Compound, Symmetry, System, Functional, Remark, Result, expt.
Sc6O4N, C2, -, r2SCAN meta-GGA, -, "electronic density of states near the Fermi level (within about 0.4 eV) 0.396 states/eV per atom; polycrystalline shear modulus in the Voigt-Reuss-Hill approximation 99.53 GPa; Hill Young's modulus E_H 248.8 GPa; E_mix (ref. Sc6N5 and Sc6O5, both C2/m) -43.07 meV/atom; Poisson's ratio (Hill) 0.250; speed of sound (longitudinal, polycrystalline) 8.322 km/s", -
Ag8CuIn5, P3m1, -, r2SCAN meta-GGA, -, electronic density of states near the Fermi level (within about 0.4 eV) 0.305 states/eV per atom, -
Ta6GeSe11, P31m, middle pair, HSE06+D3(BJ), -, electronic density of states near the Fermi level (within about 0.4 eV) 0.551 states/eV per atom, -
Zr3Ti3GeSi2, P31m, "Hf_Ti, 1 in 9", optPBE-vdW, -, electronic density of states near the Fermi level (within about 0.4 eV) 0.805 states/eV per atom, -
V7Ir, I4/mmm, "Ti substituting for V (site 2 of 3), 1 in 28", r2SCAN meta-GGA, -, electronic density of states near the Fermi level (within about 0.4 eV) 1.009 states/eV per atom, -
BaPt2InSn, P-1, "C_i^{0}, 30-atom cell", r²SCAN+SOC, -, electronic density of states near the Fermi level (within about 0.4 eV) 0.507 states/eV per atom, -
Nb2Mo3, P4/mmm, "V_Mo^{0} (site 4 of 4), 40-atom cell", r²SCAN+rVV10, -, electronic density of states near the Fermi level (within about 0.4 eV) 0.662 states/eV per atom, -
Ta3Ru4Al, P4/mmm, -, AM05, -, electronic density of states near the Fermi level (within about 0.4 eV) 0.590 states/eV per atom, -
Cr2Hf2C3, R3m, -, r2SCAN meta-GGA, -, electronic density of states near the Fermi level (within about 0.4 eV) 0.346 states/eV per atom; electron spin polarization in an energy window around E_F 1.37 %; largest on-site spin moment 2.495 μB, -
Pt7In3, P-1, "Au_Pt (site 1 of 4), 1 in 21", WC, -, electronic density of states near the Fermi level (within about 0.4 eV) 0.503 states/eV per atom, -
ordered Ta0.75Nb0.25Se2, Imm2, -, rev-vdW-DF2, -, "electronic density of states near the Fermi level (within about 0.4 eV) 0.677 states/eV per atom; E_mix (ref. TaSe2 and NbSe2, both P63/mmc) -1.197 meV/atom", -
Y8SbTe4Se3, R-3m, "P substituting for Te (site 1 of 2), 1 in 8", HISS, -, electronic density of states near the Fermi level (within about 0.4 eV) 0.352 states/eV per atom, -
Ta2Nb4CN5, P-6m2, -, HSE06 hybrid DFT, -, electronic density of states near the Fermi level (within about 0.4 eV) 0.217 states/eV per atom, -
V6AlSn, Pm-3, -, optB86b-vdW, -, electronic density of states near the Fermi level (within about 0.4 eV) 1.440 states/eV per atom, -
ordered Sc3Ga0.25Al0.75, P4/mmm, -, DFT-LDA, -, electronic density of states near the Fermi level (within about 0.4 eV) 1.321 states/eV per atom, -
C15 TaV2, Fd-3m, "Na substituting for Ta, 1 in 8", r2SCAN meta-GGA, doubtful, electronic density of states near the Fermi level (within about 0.4 eV) 1.102 states/eV per atom, -
PbSi2, P3m1, "V_Si^{0} (site 6 of 8), 36-atom cell", DFT (PBEsol), -, electronic density of states near the Fermi level (within about 0.4 eV) 0.250 states/eV per atom, -
Ba3SrPt, R-3m, -, DFT (PBEsol), -, electronic density of states near the Fermi level (within about 0.4 eV) 0.775 states/eV per atom, -
MnRhAs, P63mc, -, OFR2, -, electronic density of states near the Fermi level (within about 0.4 eV) 0.430 states/eV per atom; electron spin polarization in an energy window around E_F 16.59 %; largest on-site spin moment 3.668 μB, "MnRhAs (hexagonal Fe2P-type, P-62m): ordered moment = 3.55 μB (for Mn, 6 K, neutron diffraction)"
LaScTi2O6, R3, -, DFT (PBEsol), -, electronic density of states near the Fermi level (within about 0.4 eV) 0.498 states/eV per atom; electron spin polarization in an energy window around E_F 67.31 %; largest on-site spin moment 0.651 μB, -
Ba2Pd4ZnIn3, C222, "V_Ba^{0}, 30-atom cell", DFT (PBEsol), -, electronic density of states near the Fermi level (within about 0.4 eV) 0.492 states/eV per atom, -
Ba2Ga3Al4Ge, P-4m2, "Bi_Ge, 1 in 4", v2-sregTM, -, electronic density of states near the Fermi level (within about 0.4 eV) 0.270 states/eV per atom, -
HfTa3C2, P63/mmc, "V_Hf^{0}, 48-atom cell", HSE06 hybrid DFT, -, electronic density of states near the Fermi level (within about 0.4 eV) 0.401 states/eV per atom, -
GaBPSb, Cm, "Ge_P (next to 1 B), 1 in 6", DFT (PBEsol), -, electronic density of states near the Fermi level (within about 0.4 eV) 0.119 states/eV per atom, -